Simulation summary

Q: What does LDA give for SrAg₄Zn in P-6m2?
A: The average volume per atom is 19.6 A^3/atom.

Q: What does HISS give for InGaSb₂ in R3m?
A: The average volume per atom is 31.3 A^3/atom.

Q: What does r2SCAN give for TiPdGe in P-62m (+1.2% biaxial strain in the (0001) plane)?
A: The average volume per atom is 15.7 A^3/atom.
Experimentally, unstrained TiPdGe (P-62m) has a volume of 15.52 Å³/atom (293 K, diffraction).

Q: What does r2SCAN give for Pb2BiNbO6 in C2/m?
A: The average volume per atom is 15.0 A^3/atom.

Q: What does r2SCAN+SOC give for Ag₃BiS₄ in I-42m?
A: The average volume per atom is 24.9 A^3/atom.

Task: estimate the PBEsol result for InGaAs₂ in Cm.
Answer: average volume per atom 25.3 A^3/atom

Task: estimate the PBEsol result for ZrSi2C3 in Imm2 (-1.2% biaxial strain in the (100) plane).
Answer: average volume per atom 11.8 A^3/atom

Task: estimate the HSE06 result for chalcopyrite ZnSnN2 in I-42d (+0.5% biaxial strain in the (001) plane).
Answer: average volume per atom 13.5 A^3/atom

Task: estimate the PBEsol result for CaCN2 in R-3m (remark: doubtful: it relaxed to a cell whose proportions differ from the given one's by over 8%).
Answer: average volume per atom 14.3 A^3/atom
Measurements on CaCN2 (R-3m) find a volume of 14.54 Å³/atom (diffraction).

Task: estimate the rigid-ion Morse (force field) result for GeSiO4 in Cmmm (at 8 GPa).
Answer: average volume per atom 8.6 A^3/atom

Q: What does vdW-DF2 give for HgSiF₆ in R-3?
A: The average volume per atom is 13.3 A^3/atom.

Task: estimate the PBEsol result for Be₄Se₃O in P-43m.
Answer: average volume per atom 13.9 A^3/atom

Q: What does MACE-MPA-0 (machine-learned potential) give for Ba4Li3AgP4 in Imm2?
A: The average volume per atom is 25.7 A^3/atom.

Task: estimate the SCAN result for 1T-PdSe2 in P-3m1 (-2% uniaxial strain along [0001]).
Answer: average volume per atom 20.0 A^3/atom
When unstrained PdSe2 (Pbca) is measured, the volume is 21.20 Å³/atom (diffraction).

Q: What does PBEsol give for Mg9InSn2 in P4/mmm?
A: The average volume per atom is 22.0 A^3/atom.

Task: estimate the HSE06 result for V3Mo2 in R-3m.
Answer: average volume per atom 13.9 A^3/atom

Task: estimate the PBEsol+D3 result for CdIn₂SiO₆ in R-3.
Answer: average volume per atom 11.3 A^3/atom

Task: estimate the OFR2 result for Sn5Ge2Si3 in R3m.
Answer: average volume per atom 27.5 A^3/atom

Task: estimate the LDA result for CuGaSe₂ in Pm (pressurized to 0.5 GPa).
Answer: average volume per atom 19.5 A^3/atom
When CuGaSe2 (I-42d) at ambient pressure is measured, the volume is 21.76 Å³/atom (293 K, diffraction).

Q: What does optB88-vdW give for IF in Cmcm (remark: doubtful: it relaxed to a cell whose proportions differ from the given one's by over 8%)?
A: The average volume per atom is 28.4 A^3/atom.

Q: What does SCAN+rVV10 give for ZrAuGa in F-43m?
A: The average volume per atom is 20.0 A^3/atom.

Task: estimate the PET-OMat-S (machine-learned potential) result for Cu₂ZnGeSe₄ in I-4.
Answer: average volume per atom 22.5 A^3/atom
In the lab, Cu2ZnGeSe4 (I-42m) shows a volume of 21.73 Å³/atom (diffraction).

Q: What does MACE-MPA-0 (machine-learned potential) give for MgSc2Zn in P4mm?
A: The average volume per atom is 21.2 A^3/atom.

Q: What does PBEsol give for V3Nb in P4/mmm?
A: The average volume per atom is 14.2 A^3/atom.

Q: What does SevenNet-l3i5 (machine-learned potential) give for B₂NP in R3m (+1.5% (0001) biaxial strain)?
A: The average volume per atom is 8.5 A^3/atom.

Task: estimate the PBEsol result for epsilon-Bi₂O₃.
Answer: average volume per atom 17.6 A^3/atom
Measurements on it find a volume of 17.62 Å³/atom (293 K, diffraction).

Task: estimate the LDA result for orthorhombic SiS₂ in Ibam (-3% uniaxial deformation along [100]) (remark: doubtful: it relaxed to a cell whose proportions differ from the given one's by over 8%).
Answer: average volume per atom 22.4 A^3/atom
Experimentally, unstrained SiS2 (Ibam) has a volume of 24.96 Å³/atom (diffraction).

Q: What does HSE06 give for BeTe in F-43m (-2.25% uniaxial deformation along [110])?
A: The average volume per atom is 22.0 A^3/atom.

Q: What does PBEsol give for MgHg2S3 in Cc (+2.4% uniaxial strain along [010])?
A: The average volume per atom is 24.5 A^3/atom.

Task: estimate the r2SCAN+SOC result for Sc₆Zn₂HgAl₃ in Cmmm.
Answer: average volume per atom 19.4 A^3/atom

Q: What does r2SCAN give for tetragonal LiBO₂?
A: The average volume per atom is 7.1 A^3/atom.
When LiBO2 (P21/c) is measured, the volume is 9.26 Å³/atom (diffraction).

Q: What does PBEsol give for Li₂AlGaI₈ in C2 (+1.5% uniaxial deformation along [001])?
A: The average volume per atom is 39.3 A^3/atom.